Computed values

- LaCuGa (Imm2): r2SCAN calculated Eg 0.0 eV
- WCuNi2 (I-4m2): PBEsol calculated Eg 0.0 eV
- δ′-Ti2N (I41/amd), +2% biaxial strain in the (001) plane: HSE06 calculated Eg 0.0 eV
- zinc-blende InP (F-43m): HSE06 calculated Eg 1.4 eV [measured: band gap = 1.29 eV (zinc-blende)]
- Al₂Sc₂GeO₈ (C2/m): TASK calculated Eg 5.1 eV
- Pb3SnS4 (Amm2), -0.8% biaxial strain in the (001) plane: DD-RSH-CAM calculated Eg 1.1 eV
- Ir₆RuV (P4/mmm): PBEsol calculated Eg 0.0 eV
- LiSr₂NaCl₆ (R3): LDA calculated Eg 5.0 eV
- AgSbSe2 (Pnma), on the lattice of AgSbS2: HSE06 calculated Eg 1.3 eV [measured: unstrained AgSbSe2 (Fm-3m): band gap = 0.58 eV (298 K)]
- Ca₃SiO (Imma), -3.6% strain applied along the [010] axis: ωB97X calculated Eg 3.8 eV [measured: unstrained Ca3SiO (Imma): band gap = 0.87 eV (powder, diffuse reflectance)]
- Hf3ZrTi2Au3Cu3 (Cmm2), -1.2% uniaxial strain along [001]: HSE06 calculated Eg 0.0 eV
- Pd₂CaPSi (I4mm), at the lattice parameters of CaPd₂PAs: HSE06 calculated Eg 0.0 eV
- PbBe₂SiP₄ (I-4), at the lattice parameters of Be₂GeSiP₄: HSE06 calculated Eg 0.5 eV
- V3CrB8 (P6/mmm): HSE06 calculated Eg 0.0 eV
- Sc₄AsSb₂Bi (P2/m), -2.4% (001) biaxial strain: HSE06 calculated Eg 0.0 eV
- GaMnInF₆ (P312), (0001)-plane biaxial strain: +3%, cell clamped out of plane: PBEsol0 calculated Eg 5.3 eV
- InCdCrF₆ (P312), at the lattice parameters of MoCdInF₆: HSE06 calculated Eg 4.4 eV
- LiRuF6 (P312), +1% biaxial strain in the (11-20) plane: GW (G₀W₀@HSE06) calculated Eg 5.9 eV
- CuLa (P6₃/mmc), at the lattice parameters of LaIr: HSE06 calculated Eg 0.0 eV
- CaBa₃Te₄ (Cmmm), +1% (001) biaxial strain: HSE06 calculated Eg 2.3 eV
- β1-trinickel silicide, +1% strain applied along the [110] axis: HSE03 calculated Eg 0.0 eV [measured: unstrained Ni3Si (Pm-3m): band gap = 0 eV (metallic, no gap)]
- Ge₃Sn₃C₂ (Pmm2): HSE06 calculated Eg 0.0 eV
- Pd₂Pt₄Mg₂B (I4/mmm): HSE06 calculated Eg 0.0 eV
- LaAuZnP2 (P3m1): HSE06 calculated Eg 0.4 eV